Simulation summary

cubic CaZrIrAl (#216) was studied in WC, where its minimum optical phonon frequency ω_min at the Γ point (imaginary modes negative) equals 136.2 1/cm.
Within OFR2, CdZnSi2O6 (P3m1) is found to have a median energy of optical transitions of 7.178 eV.
Within RPA@r²SCAN, cubic PdAgZnGa (#216) is found to have a formation energy from the elements of -0.30 eV atom⁻¹.
Within MN12-SX, triclinic C12H8N2Te4 (#2) (at p = 2 GPa) is found to have a calculated electronic band gap of 0.00 eV.
Within DFT (PBEsol), tetragonal Ca2FeO3Cl (#129) (ε_biax = +1% in the (001) plane) is found to have a magnetic moment of 0.60 μB/atom.
rhombohedral AlB3As4 (#160) was studied in RPA@r²SCAN, where its formation energy from the elements equals -0.10 eV atom⁻¹.
Within HSEsol, trigonal In2ZrBr6 (#162) (at p = 3 GPa) is found to have a calculated electronic band gap of 1.50 eV.
CdNi2Al (P4/mmm) was studied in HSE06 hybrid DFT, where its formation energy from the elements equals -0.38 eV atom⁻¹.
tetragonal MnPd (#123) (+3% (001) biaxial strain, out-of-plane dimension fixed) was studied in r2SCAN meta-GGA (remark: not the ground state), where its magnetic moment equals 2.30 μB/atom.
Within WC, hexagonal AlSH (#187) is found to have a density of states within about 0.2 eV of the Fermi energy of 0.164 states/eV per atom and a Fermi-surface average of v_F of 7.593 10⁵ m/s.
Within LAK, tetragonal In2B3N5 (#119) (at p = 4 GPa) (remark: doubtful) is found to have a reciprocal of the direction-averaged inverse hole effective mass of 0.571 m_0.
Within HSE06 hybrid DFT, cubic UAuCu4 (#216) (+2.4% strain along the [001] axis, no transverse cell relaxation) (remark: not the ground state) is found to have a calculated electronic band gap of 0.00 eV. Experimentally, unstrained UAuCu4 (AuBe5 type, F-43m) has a band gap of 0 eV (a metal, no gap).
Within HSE06+D3(BJ), orthorhombic CN6O (#62) (ε_biax = +0.75% in the (001) plane) is found to have a calculated electronic band gap of 4.90 eV.
Within rVV10, SrBi4O6Br2 (I4/mmm) is found to have a density of states within about 0.4 eV of the Fermi energy of 0.202 states/eV per atom, a VRH shear modulus G of 26.44 GPa, a Hill Young's modulus E_H of 66.70 GPa, an elastic stiffness c11 of 116.5 GPa, an elastic stiffness c12 of 65.70 GPa and an elastic stiffness c13 of 24.51 GPa.
Sn2TiTe2Se4 (C2/m) (-1% biaxial strain in the (001) plane) was studied in r²SCAN+rVV10, where its density of states within about 0.2 eV of the Fermi energy equals 0.377 states/eV per atom, its E(ε) − E(0) equals 1.533 meV per atom and its mean in-plane stress σ_∥ (positive = tensile) equals -0.909 GPa.
monoclinic FeCo2Pt4Ni (#10) (+1% (100) biaxial strain, out-of-plane dimension fixed) was studied in N12, where its magnetic moment equals 1.06 μB/atom.
Within SCAN+rVV10, rhombohedral YMn3Al3GaO12 (#148) (↑↑↓ spin order) is found to have a magnetic moment of 0.20 μB/atom.
Within r2SCAN meta-GGA, tetragonal CaAuGa6 (#123) (ε_biax = -3% in the (001) plane) is found to have a relative change in the (001) interplanar spacing of 4.456 %.
Within DFT (PBEsol), orthorhombic SrPdFeP2 (#22) is found to have a magnetic moment of 0.00 μB/atom.
Within mBJ, orthorhombic Pb4SSe2Te (#66) (remark: doubtful) is found to have an electron effective mass m* of 0.21 m_0.
Within r²SCAN+D3(BJ), alpha-tetrathiafulvalene (C6H4S4) (#14) (at p = 1.5 GPa) is found to have a reciprocal of the direction-averaged inverse hole effective mass of 1.733 m_0.
Within r2SCAN meta-GGA, hexagonal Mg2Ga2O5 (#194) (using the Mg2In2O5 cell parameters) is found to have a reflectance (589 nm) of 14.41 %, a RI at 589 nm of 2.217, a k (589 nm) of 0.108, a RI at 193 nm of 2.069 and a k (193 nm) of 0.616.
Within r2SCAN meta-GGA, hexagonal CdZn5 (#189) is found to have an atomic volume of 15.6 Å^3/atom.
Within HSE06 hybrid DFT, orthorhombic InGa2Sc3N6 (#38) (ε_biax = +1% in the (001) plane) is found to have a calculated direct band gap of 1.369 eV.
Within DFT (PBEsol), tetragonal WIr8 (#139) is found to have a formation energy from the elements of -0.16 eV atom⁻¹.
Within r2SCAN meta-GGA, CrAu4 (I4/m) (spins parallel) is found to have a density of states within about 0.4 eV of the Fermi energy of 0.442 states/eV per atom, a spin polarization P close to the Fermi level of 36.74 % and a largest on-site spin moment of 3.801 μB. As measured, CrAu4 (Au4X structure, I4/m) has an ordered moment of 3.2 μB (for Cr, literature magnetic measurement).
orthorhombic Li2LaNi (#63) was studied in DFT (PBEsol), where its atomic volume equals 19.7 Å^3/atom.
Co3Pd2 (P4/mmm) (on the lattice of Co3Ni2) was studied in DFT (PBEsol), where its calculated electronic band gap equals 0.00 eV.
Within HSE06+D3(BJ), monoclinic C4H6Se4 (#14) (remark: doubtful: the cell's symmetry or starting geometry may have kept it from a lower structure) is found to have a calculated electronic band gap of 0.00 eV.
Within TM, rhombohedral Ir3PtAl4 (#166) is found to have a formation energy from the elements of -0.86 eV atom⁻¹.
Within PET-MAD-S 1.6 (machine-learned potential), monoclinic Sr2Ba2Mg2P2BiSb (#8) is found to have a VRH shear modulus G of 21.94 GPa, a Hill Young's modulus E_H of 54.69 GPa, an isotropic Poisson ratio (VRH) of 0.246, a polycrystalline longitudinal sound velocity of 3.808 km/s, a transverse sound velocity v_t of the polycrystalline aggregate of 2.209 km/s and a Debye temperature Θ_D from the average sound velocity of 227.8 K.
Within rev-vdW-DF2, AuCl3 (P21/c) (+3% shear strain between [001] and [010]) is found to have a calculated direct band gap of 1.116 eV.